Calculated properties

crystal; symmetry; case; functional; remark; atomic volume [Å³ per atom]; lab value
LaTeBr; P4/nmm, No. 129; -; HSE; -; 30.6; -
ZrAgAl; P-6m2, No. 187; -; HSE; -; 18.6; -
Pt7Sn; Fm-3m, No. 225; -; HSE; -; 15.7; -
HfIn2Pt2; C2/m, No. 12; -; HSE; -; 20.1; -
CaSnN2; I-42d, No. 122; -; r²SCAN; -; 15.8; -
Sc3AlN4; Pm-3m; -; GGA-PBEsol; -; 10.6; -
Sr3Ca3Pt3Ag2Au; C2, No. 5; +1.2% biaxial strain in the (100) plane; HSE; -; 27.2; -
Si3C; R3m, No. 160; at 10 GPa; r²SCAN; doubtful: the k-mesh, or the interpolation on it, may be too coarse; 13.4; -
ordered Mg0.2Hg0.2Zn0.6S; R3m, No. 160; -; GGA-PBEsol; -; 21.0; -
Mn2CoAl; F-43m, No. 216; -3% biaxial strain in the (110) plane; r²SCAN; doubtful: the run may have ended in a false, metastable or unconverged electronic or spin state; 12.4; -
La3Y3Zn3Al2Ga; Imm2; -; HISS+SOC; -; 25.3; -
Hf2PbSiO8; Cmm2; -; HSE; -; 11.4; -
ZrSSe; P21/m, No. 11; -1.5% biaxial strain in the (100) plane; HSE06+D3; -; 24.1; -
ordered Mg0.25Zn0.75GeAs2; P1, No. 1; -; GGA-PBEsol; -; 22.9; -
ZnAsS3; C2/m, No. 12; +1% biaxial strain in the (001) plane; PET-MAD-S 1.6+D3(BJ) (machine-learned potential); -; 20.9; -
Sc2InGa2N5; C2/m; -; PET-OMAD-S (machine-learned potential); -; 10.8; -
ordered In0.5GaAl0.5NAs; Pm, No. 6; at 4 GPa; r²SCAN; -; 16.7; -
Nb5Mo; Cmmm; -; r2SCAN-L; -; 17.7; -
La6As2PSb3; C2/m, No. 12; -; GGA-PBEsol; -; 30.6; -
HfNi2Si2; I4/mmm, No. 139; -; MACE-MPA-0 (machine-learned potential); -; 13.6; -
ordered Sc0.25Ga0.25Al0.5N; Cm, No. 8; -1% uniaxial strain along [001]; GGA-PBEsol; -; 11.6; -
Cu2CdSiS2Te2; C2, No. 5; +2% uniaxial strain along [001]; AM05+U; -; 23.0; -
CaS2; C2/c; -; GGA-PBEsol; -; 21.4; -
Sr2CuZn; R3m, No. 160; -; GGA-PBEsol; -; 31.4; -
BeAg2SnTe2Se2; C2, No. 5; -; r²SCAN; -; 27.4; -
ordered Mg0.5Zn0.25Cd0.25Se; Cm, No. 8; -; DFT-LDA; -; 24.7; -
In3AlN3P; P3m1, No. 156; -; r2SCAN+SOC; -; 16.4; -
Cu2MgSnS2Se2; C2, No. 5; -; HSE; -; 22.5; -
WC-type zirconium monosulfide; -; +2% biaxial strain in the (10-10) plane; GGA-PBEsol; -; 17.7; unstrained ZrS (P4/nmm): volume 19.88 Å³/atom (diffraction)
ordered Hg0.5Zn0.5Se0.75Te0.25; P-4m2, No. 115; -; WC; -; 27.3; -
ordered In0.5Al2.5N2As; R3, No. 146; +0.8% biaxial strain in the (0001) plane; vdW-DF3-opt2; -; 16.2; -
In3Se2S2; C2/m; -; PET-OMat-S (machine-learned potential); -; 24.9; -